Compound & Symmetry & System & expt. & Theory & Remark & Result \\
\hline
rhombohedral Bi$_{2}$Se$_{3}$ & - & - & bulk modulus 32.9 GPa (powder, equation-of-state fit) & r2SCAN+D3, Reuss's bound, as under hydrostatic pressure & - & bulk modulus B 29 GPa \\
B2 FeAl & - & - & - & r2SCAN0 & in its own antiferromagnetic order & net spin moment 0.00 μ_B/atom \\
HoIr & Pm$\bar{3}$m, No. 221 & - & volume 19.36 Å³/atom (diffraction) & HSE06+D3 & - & volume 18.5 Å^3/atom \\
α-Li$_{2}$IrO$_{3}$ & C2/m, No. 12 & - & highest zone-centre phonon 640 cm⁻¹ (powder, micro-Raman) & rev-vdW-DF2 & without LO-TO splitting & maximum zone-center phonon frequency (no LO-TO splitting) 593 cm-1 \\
columbite NiNb$_{2}$O$_{6}$ & - & - & band gap 2.2 eV (columbite-type orthorhombic) & HSE & - & computed E$_{g}$^dir 4.56 eV \\
permingeatite (Cu$_{3}$SbSe$_{4}$) & - & - & - & HSEsol & - & bulk modulus B 68 GPa \\
β-NbPt$_{3}$ & - & - & volume 15.35 Å³/atom (diffraction) & r2SCAN+rVV10 & - & volume 15.5 Å^3/atom \\
CaNb$_{2}$O$_{6}$ & Pbcn, No. 60 & on the r2SCAN structure & - & HSE & - & computed energy gap 5.34 eV \\
Mo$_{2}$S$_{3}$ & P2$_{1}$/m, No. 11 & - & volume 16.48 Å³/atom (diffraction) & vdW-DF-cx & - & volume 16.1 Å^3/atom \\
bismuthinite (Bi$_{2}$S$_{3}$) & - & - & - & B3LYP & without LO-TO splitting & maximum zone-center phonon frequency (no LO-TO splitting) 307 cm-1 \\
K3SbS4 & Cmc21 & - & - & r2SCAN+rVV10, corrected for spin-orbit coupling & - & ΔH$_{f}$ -1.08 eV per atom \\
columbite-type MgNb$_{2}$O$_{6}$ & - & - & formation enthalpy -2576 kJ/mol, or -2.966 eV/atom (powder, DSC heat of reaction of MgO with Nb2O5) & HSEsol & - & ΔH$_{f}$ -2.90 eV per atom \\
1T-TiSe2 & P-3m1 & - & C11 120 GPa, C12 42 GPa & OFR2 & - & isotropic shear modulus 22.5 GPa; effective isotropic Young modulus Y 54.7 GPa; ν (polycrystalline) 0.217; elastic stiffness constant C$_{11}$ 114 GPa; elastic stiffness constant C$_{12}$ 25.8 GPa; elastic stiffness constant C$_{13}$ 10.3 GPa \\
gray As & - & - & Young's modulus 75.8 GPa, C11 130 GPa (trigonal, single crystal, 298 K), C12 30.3 GPa (trigonal, single crystal, 298 K), C13 62.3 GPa (295 K, quoted from Pace et al.) & SCAN & - & isotropic shear modulus 27.1 GPa; effective isotropic Young modulus Y 65.7 GPa; ν (polycrystalline) 0.212; elastic stiffness constant C$_{11}$ 140 GPa; elastic stiffness constant C$_{12}$ 46.3 GPa; elastic stiffness constant C$_{13}$ 28.3 GPa \\
layered perovskite Nd$_{2}$Ti$_{2}$O$_{7}$ & - & - & a = 7.67, b = 5.46, c = 12.99 Å (on the paper's own axes) & DFT-LDA & - & unit-cell parameter a 7.583 Å; b-axis lattice constant 5.402 Å; unit-cell edge length c 12.883 Å; crystallographic angle β 98.54 deg \\
BaAl$_{4}$Se$_{7}$ & Pc, No. 7 & - & - & HSE & - & computed E$_{g}$^dir 3.50 eV \\
CsCl-type ScCu & - & - & volume 17.26 Å³/atom (diffraction) & r2SCAN+D4 & - & volume 16.8 Å^3/atom \\
calcite-type manganese carbonate & - & - & ordered moment 5 μB (calcite, for Mn) & vdW-DF2 & - & spin moment per Mn atom 4.22 μB \\
tetragonal TlInSe$_{2}$ & - & - & - & rev-vdW-DF2 & - & ΔH$_{f}$ -0.52 eV per atom \\
Pt$_{2}$B & P6$_{3}$/mmc, No. 194 & - & - & MS2 & - & ΔH$_{f}$ -0.10 eV per atom \\
Zn3P2S8 & P-4n2 & - & - & r²SCAN & - & ΔH$_{f}$ -0.58 eV per atom \\
Heusler Co2TiAl & Fm-3m & - & saturation moment per atom 0.177 μB (at 4.2 or 5 K) & HSEsol & in its own antiferromagnetic order & net spin moment 0.00 μ_B/atom \\
AuCu3-type YbIn$_{3}$ & - & - & - & optB86b-vdW & - & ΔH$_{f}$ -0.40 eV per atom \\
A-type La$_{2}$O$_{3}$ & - & - & a = 3.93, c = 6.12 Å (hexagonal La2O3 type, X-ray diffraction) & AM05 & - & unit-cell parameter a 3.907 Å; unit-cell edge length c 6.064 Å \\